HSE06 gives chalcocyanite (CuSO4) (r2SCAN+D3 geometry) (remark: on the structure from r²SCAN+D3) an electronic dielectric constant of 3.02. BLYP gives Na3Li(SO4)2·6H2O (space group R3c, #161) an orientation-averaged shear modulus G of 13.8 GPa, an E_iso of 35.4 GPa, a Poisson's ratio (polycrystalline average) of 0.281, an elastic stiffness constant C11 of 47.2 GPa, an elastic stiffness constant C12 of 19.3 GPa and an elastic stiffness constant C13 of 15.2 GPa. When Nb2CAs (P63/mmc) is measured, the bulk modulus is 224 GPa (295 K, synchrotron X-ray diffraction in a diamond anvil cell to 41 GPa). rVV10 gives Nb2CAs MAX phase (space group P63/mmc) a bulk modulus B of 193 GPa. Measurements on GdAl2 (Fd-3m) find a bulk modulus of 80 GPa. r2SCAN gives C15 GdAl2 a bulk modulus B of 82 GPa. r2SCAN+D3 predicts that monazite SmPO4 has an electronic dielectric constant of 3.32. Measurements on PbSe (Fm-3m) find a bulk modulus of 50 GPa. PBE+D3 predicts that rock-salt PbSe has a bulk modulus B of 52 GPa. Measurements on GaBr3 (phase not stated) find a formation enthalpy of -386.6 kJ/mol (298 K). PBE0 gives GaBr3 (space group P2_1/c, #14) a formation energy from the elements of -0.96 eV per atom. BLYP gives Li2WO3(TeO3) (space group P2_1/c, #14) an a-axis length of 5.497 Å, a lattice parameter b of 13.625 Å, a c of 8.675 Å and a crystallographic angle β of 124.66 degrees. In experiments on Bi4GeTe7 (P-3m1), the formation enthalpy is -231.7 kJ/mol (298 K, EMF). SCAN predicts that Bi4GeTe7 (space group P-3m1) has a formation energy from the elements of -0.13 eV per atom. r2SCAN+U gives ilmenite-type CoTiO3 (remark: in its own antiferromagnetic order) a net magnetic moment μ of 0.00 μB/atom. r2SCAN0 predicts that SmBiW2O9 (space group Pnma, #62) (at the r2SCAN geometry) (remark: 4f levels left out) has a theoretical electronic band gap of 5.40 eV. r2SCAN+rVV10, Reuss's bound, as under hydrostatic pressure gives trippkeite (CuAs2O4) a bulk modulus B of 40 GPa. r2SCAN+rVV10 gives cubic BaZrO3 (space group Pm-3m, #221) an elastic stiffness constant C33 of 330 GPa, an elastic stiffness constant C44 of 91.9 GPa and an elastic stiffness constant C66 of 91.9 GPa. In experiments on Ge3N4 (phase not stated), the formation enthalpy is -68.2 kJ/mol (298 K). r2SCAN0 gives beta-Ge3N4 (space group P63/m) a formation energy from the elements of -0.20 eV per atom. In the lab, CdSiAs2 (I-42d) shows a band gap of 1.55 eV (chalcopyrite). CAM-B3LYP gives chalcopyrite CdSiAs2 (space group I-42d, #122) (at the r2SCAN geometry) a theoretical electronic band gap of 3.71 eV. Experimentally, Ti3O5(OH)2 (C2/m) has a volume of 11.31 Å³/atom (300 K, diffraction). B3LYP predicts that Ti3O5(OH)2 (space group C2/m) has a V/N of 12.1 Å³ per atom. Experimentally, NbCr2 (Fd-3m) has a = 6.99 Å (MgCu2 type). vdW-DF2 gives C15 NbCr2 (space group Fd-3m, #227) an a-axis length of 7.063 Å. vdW-DF-cx predicts that kagome metal CsTi3Bi5 has a V/N of 29.5 Å³ per atom. In experiments on MnFe2O4 (Fd-3m), the saturation moment per atom is 0.714 μB (spinel, 0 K). BEEF-vdW predicts that spinel MnFe2O4 (space group Fd-3m, #227) has a net magnetic moment μ of 0.71 μB/atom. Experiment gives HoNiSb (F-43m) a = 6.262 Å (diffraction). r2SCAN gives HoNiSb (space group F-43m) an a-axis length of 6.290 Å. In the lab, Ag7PbP3S12 (monoclinic) shows a band gap of 2.09 eV. r2SCAN0 gives Ag7PbP3S12 (space group P2_1/c, #14) (at the r2SCAN geometry) (remark: it relaxed far from the starting structure) a theoretical electronic band gap of 3.57 eV. LAK gives Ni2ZrSn (space group Fm-3m) a formation energy from the elements of -0.35 eV per atom. Experimentally, Y (P63/mmc) has a volume of 33.01 Å³/atom (diffraction). SCAN predicts that hcp Y (space group P63/mmc) has a V/N of 33.6 Å³ per atom. When CoP2 (P21/c) is measured, a = 5.55, b = 5.54, c = 5.61 Å (powder, on the paper's own axes). vdW-DF3-opt2 predicts that CoP2 (space group P2_1/c, #14) has an a-axis length of 5.527 Å, a lattice parameter b of 5.529 Å, a c of 5.598 Å and a crystallographic angle β of 114.48 degrees. In experiments on ZrIrSn (P-62c), a = 7.321, c = 7.322 Å (single crystal, single-crystal X-ray diffraction). vdW-DF-cx gives ZrIrSn (space group P-62c, #190) an a-axis length of 7.327 Å and a c of 7.305 Å. In experiments on ZrRh3 (Pm-3m), the Debye temperature is 436 K (calorimetric). r2SCAN gives L12 ZrRh3 (space group Pm-3m, #221) a longitudinal sound velocity of 5.98 km/s, a transverse sound velocity of 3.32 km/s and a θD of 442 K. RPBE predicts that inverse spinel MgIn2S4 (space group Imma, #74) has a bulk modulus B of 60 GPa. Measurements on V2O3 (R-3c) find a shear modulus of 80.18 GPa (α-Al2O3 type (trigonal), single crystal, 273 K, Hill average, ultrasonic pulse), a Poisson's ratio of 0.294 (α-Al2O3 type (trigonal), single crystal, 298 K, Hill average, ultrasonic pulse), a C11 of 216 GPa (trigonal, single crystal, 293 K, ultrasonic), a C12 of 71.5 GPa (high-temperature metallic phase, 298 K) and a C13 of 150 GPa (high-temperature metallic phase, 273 K). PBE+D3 gives corundum-type V2O3 (space group R-3c, #167) an orientation-averaged shear modulus G of 98.8 GPa, an E_iso of 257 GPa, a Poisson's ratio (polycrystalline average) of 0.301, an elastic stiffness constant C11 of 306 GPa, an elastic stiffness constant C12 of 135 GPa and an elastic stiffness constant C13 of 180 GPa. In the lab, Mo2S3 (P21/m) shows a formation enthalpy of -98 kcal/mol, or -0.85 eV/atom (298 K). BEEF-vdW, with its ensemble's spread gives Mo2S3 (space group P2_1/m, #11) a formation energy from the elements of -0.68 eV per atom. Experimentally, FeNi3 (Pm-3m) has a saturation moment per atom of 1.183 μB (magnetic induction). MS2 gives L12 FeNi3 (space group Pm-3m) a net magnetic moment μ of 1.36 μB/atom. Experimentally, Ba2CoWO6 (Fm-3m) has a = 8.103 Å (diffraction). HSEsol predicts that Ba2CoWO6 (space group Fm-3m) has an a-axis length of 8.024 Å. In the lab, YbCd6 (I23) shows a = 15.638 Å (diffraction). HSE06 gives YbCd6 (space group I23, #197) an a-axis length of 15.797 Å.